| compound | space group | method | remark | mean atomic volume [Å^3/atom] | expt. |
|---|---|---|---|---|---|
| Y₂CuAgSe₄ | Pm, monoclinic | PBEsol | - | 23.6 | - |
| InAl₅P₂Bi₃As | P1, triclinic | PBEsol | - | 26.9 | - |
| HfZr₇C₄N | R3m, rhombohedral | PBEsol | - | 15.3 | - |
| HgAl₂Se₂ | C2/m, monoclinic | PBEsol | - | 26.7 | - |
| Ba₂CdP₂ | Cmc2₁, orthorhombic | PET-MAD-S 1.6 (machine-learned potential) | - | 30.7 | - |
| MnFe2Ni4Ga | Amm2 | PBEsol | - | 11.2 | - |
| Sr₄Pd₈BiSb₃ | Fmm2, orthorhombic | r2SCAN | - | 24.0 | - |
| Ba2IrNiZn6 | R-3m | r2SCAN | - | 21.5 | - |
| CuInGa₃ | P2₁/m, monoclinic | PBEsol | - | 17.6 | - |
| La₂Cu₅PdAl | Cm, monoclinic | r2SCAN | - | 17.7 | - |
| Zr3S2Se3Te | Cm | r²SCAN+D3(BJ) | - | 25.9 | - |
| SrMgCl4 | Cmmm | LDA | - | 25.9 | - |
| Co₄Ni₅Cu | Cm, monoclinic | r2SCAN | - | 10.7 | - |
| SrPdInGa₃ | Cmcm, orthorhombic | r2SCAN | - | 20.9 | - |
| IrCo₄Ag₃ | P3m1, trigonal | r2SCAN | - | 13.8 | - |
| Ta₉Mo | C2/m, monoclinic | HSE06 | - | 17.8 | - |
| vanadium disilicide | Fddd, orthorhombic | r2SCAN | - | 14.2 | VSi2 (P6422): volume 12.82 Å³/atom (diffraction) |
| CaTiIr₂Ge | I-4m2, tetragonal | PET-OMAD-S (machine-learned potential) | - | 18.1 | - |
| Co5Al | P-62m | r2SCAN | doubtful | 11.1 | - |
| Fe₃CoNi₃ | R3m, rhombohedral | PBEsol | - | 10.7 | - |
| TaCo3 | P63/mmc | r2SCAN | - | 11.7 | TaCo3 (Pm-3m): volume 12.36 Å³/atom (diffraction) |
| SrWO4 | Cmc21 | PBEsol | - | 13.3 | - |
| B4PN3 | Imm2 | LDA | - | 10.4 | - |
| K₂SrCr₂O₈ | R-3m, rhombohedral | r2SCAN | - | 14.9 | - |
| Sr₂Ca₂SiGe₃N₄ | Pm, monoclinic | PET-OMat-S (machine-learned potential) | - | 17.2 | - |
| ZrNbPd₁₂Sb₂ | I4/mmm, tetragonal | r2SCAN | - | 16.0 | - |
| DyAu₂Al₂ | P4/nmm, tetragonal | r2SCAN | - | 19.7 | - |
| MgZnSi2P4 | I-4 | r2SCAN | - | 19.9 | - |
| Ni₃Sn | P6₃/mmc, hexagonal | r2SCAN | - | 12.6 | volume 12.89 Å³/atom (diffraction) |
| Mo₇W₂Ir₃Pt₃Al₉ | P1, triclinic | r2SCAN | - | 15.1 | - |
| Ba2Pt2Ga3Sn | P1 | PET-OMAD-S (machine-learned potential) | - | 23.8 | - |
| Pt₄Si | P4/nmm, tetragonal | PBEsol | - | 15.2 | - |